According to r2SCAN meta-GGA, Ba$_2$Fe$_2$Al$_2$H$_{13}$ (barium iron aluminum hydride) (#149) has a D$_{calc}$ of 3.96 g/cm^3, a decomposition energy ΔE$_d$ (compound minus competing phases) of 24 meV per atom, a cohesive energy (E$_{coh}$) of 2.99 eV/atom and a DOS at the Fermi level of 0.15 per eV per atom.

According to r2SCAN meta-GGA, Na$_3$LaP$_2$ (sodium lanthanum phosphide) (#164) has a magnetic moment of 0.0 μ_B/atom.

At the r2SCAN meta-GGA level, Na$_2$MnZrSe$_4$ (sodium manganese zirconium selenide) (#82) shows a maximum on-site magnetic moment of 4.29 Bohr magnetons, a magnetic polarization J of 0.00 T and an energy advantage of parallel spin alignment over the best alternative arrangement of -3.7 meV per magnetic atom.

According to DFT (PBE), Ti2SF (P-6m2) has a D$_{calc}$ of 3.88 g/cm^3, a cohesive energy (E$_{coh}$) of 5.23 eV/atom and a DOS at the Fermi level of 1.03 per eV per atom.

At the r2SCAN meta-GGA level, K$_2$AgCuF$_6$ (potassium silver copper fluoride) (#139) shows a magnetic polarization J of 0.00 T.

According to r2SCAN meta-GGA, UGe$_2$ (uranium digermanide) (#65) has a magnetic moment of 0.0 μ_B/atom. In experiments on it, the saturation moment per atom is 0.4667 μB (orthorhombic, ferromagnetic).

According to r²SCAN+rVV10, CsTlF$_2$ (cesium thallium fluoride) (#166) has a volume of 24 Å3/atom.

According to rev-vdW-DF2, Cs5IBr4 (C2/m) has a calculated band gap of 4.2 eV.

According to r2SCAN meta-GGA, rhombohedral Ba2EuTaO6 (R-3) has a magnetic moment of 0.6 μ_B/atom.

At the DFT (PBE) level, DyBO$_3$ (dysprosium borate) (#19) shows a ΔE$_f$ of -3.0 eV/atom.

At the r2SCAN meta-GGA level, TiBeSi (P63/mmc) shows a K$_0$ of 142 GPa.

At the r²SCAN+rVV10 level, intermetallic Yb$_4$Bi$_3$ (#220) (remark: the magnetic order is undecided) shows a maximum on-site magnetic moment of 0.21 Bohr magnetons, a magnetic polarization J of 0.05 T, a magnitude of the spin polarization at the Fermi level of 95 % and an energy advantage of parallel spin alignment over the best alternative arrangement of -3 meV per magnetic atom.

At the an independent-particle absorption spectrum (r²SCAN, shifted to HSE06's gap) level, Lu$_3$GaO$_6$ (lutetium gallium oxide) (#36) (gap: HSE06, wavelength: 589, thickness: 500) shows a calculated absorption onset relative to the band gap of 0.26 eV, a polarization-dependent absorption edge shift of 0.23 eV, a linear absorption coefficient at a wavelength of 589 nm of 0.00 per μm, a theoretical maximum solar cell efficiency for a film 500 nm thick of 0.0 %, a 589 nm refractive index of 1.97 and an optical anisotropy Δn (589 nm) of 0.036.

At the DFT (PBE) level, ScPtAs (scandium platinum arsenide) (#62) (no spin) shows a D$_{calc}$ of 10.05 g/cm^3, a cohesive energy (E$_{coh}$) of 5.29 eV/atom and a DOS at the Fermi level of 0.05 per eV per atom.

At the r2SCAN meta-GGA level, intermetallic LaNi$_3$ (#166) (remark: the magnetic order is undecided) shows a maximum on-site magnetic moment of 0.19 Bohr magnetons, a magnetic polarization J of 0.06 T, a magnitude of the spin polarization at the Fermi level of 54 % and an energy advantage of parallel spin alignment over the best alternative arrangement of 0.0 meV per magnetic atom.

According to r2SCAN meta-GGA, Cr$_2$CoH$_5$ (chromium cobalt hydride) (#107) has a volume of 7 Å3/atom.

According to r2SCAN meta-GGA, VMo$_2$C$_2$ (vanadium molybdenum carbide) (#12) has a magnetic moment of 0.0 μ_B/atom.

According to PBEsol+U+V (U and V by linear response), KFe$_3$O$_6$ (potassium iron oxide) (#12) (element: Fe) has a largest magnetic moment on any atom calculated with PBEsol+U+V of 3.88 Bohr magnetons.

At the r²SCAN+rVV10 level, LuYO$_2$I$_2$ (#51) shows a magnetic moment of 0.0 μ_B/atom.

According to r²SCAN+U, MnF$_2$ (manganese(II) fluoride) (#87) has a G-modulus of 10 GPa and a Young's modulus E of 27 GPa. As measured, MnF2 (rutile, P42/mnm) has a shear modulus of 31.65 GPa (300 K, Hill average of single-crystal constants, pulse ultrasonic).

At the a learned potential, on a structure that the potential relaxed and DFT didn't level, CsNi$_2$Te$_2$ (cesium nickel telluride) (#139) shows a V$_{MLIP}$ (MLIP-relaxed geometry, not DFT-relaxed) of 26.03 Å3/atom, a MLFF formation energy E$_{form}$ of the MLFF-optimised structure without DFT re-optimisation of -0.514 eV/atom and a MLP-predicted formation energy with respect to competing phases for a structure relaxed by the MLP only, without DFT of 33 meV per atom.

According to DFT (PBE), CuPtO$_2$ (copper platinum oxide) (#53) has a ΔE$_f$ of -0.5 eV/atom.

At the r2SCAN meta-GGA level, Li$_8$Sb$_2$O$_9$ (#2) shows a D$_{calc}$ of 3.89 g/cm^3, a decomposition energy ΔE$_d$ (compound minus competing phases) of 20 meV per atom and a cohesive energy (E$_{coh}$) of 4.29 eV/atom.

At the r2SCAN meta-GGA level, full-Heusler Rh$_2$MnSb (#225) shows a D$_{calc}$ of 10.25 g/cm^3, a decomposition energy ΔE$_d$ (compound minus competing phases) of 61 meV per atom, a cohesive energy (E$_{coh}$) of 4.63 eV/atom and a DOS at the Fermi level of 0.61 per eV per atom.

At the r2SCAN meta-GGA level, Mn$_3$Si (trimanganese silicide) (#139) shows a magnetic moment of 0.3 μ_B/atom.

According to r2SCAN meta-GGA, intermetallic ScOsPdAl (#216) has a ΔE$_f$ of -0.7 eV/atom.

According to r2SCAN meta-GGA, Rb4RhO4 (I4/m) has a maximum on-site magnetic moment of 1.34 Bohr magnetons, a magnetic polarization J of 0.00 T and an energy advantage of parallel spin alignment over the best alternative arrangement of -8 meV per magnetic atom.

According to LDA against the same mixture, intermetallic Zr$_2$NiAl$_3$ (#194) (compare: mixture) has a LDA decomposition energy (compound minus competing-phase mixture) of 13 meV per atom.

At the G0W0 with the Bethe-Salpeter equation (from r²SCAN) level, BaBeSi$_2$O$_6$ (#4) shows a calculated optical gap E$_{opt}$ from G_0W_0 plus the Bethe-Salpeter equation of 7.75 eV, a lowest G₀W₀-BSE excitation energy at Q = 0 of 7.79 eV and a calculated exciton binding energy included in the optical gap of 0.75 eV.

At the r2SCAN meta-GGA level, PtBS$_3$ (#162) shows a ΔE$_f$ of -0.4 eV/atom.

According to r²SCAN linear response, Li$_4$IrO$_4$ (lithium iridium oxide) (#47) (transition: Néel) has a paramagnetic Curie temperature θ$_p$ from linear-response theory of -467 K, a linear-response magnon bandwidth W of 201 meV and a spin-wave velocity (linear response) of 112.4 km s⁻¹.

At the r2SCAN meta-GGA level, NaFePO$_4$ (sodium iron phosphate) (#62) shows a ΔE$_f$ of -2.2 eV/atom.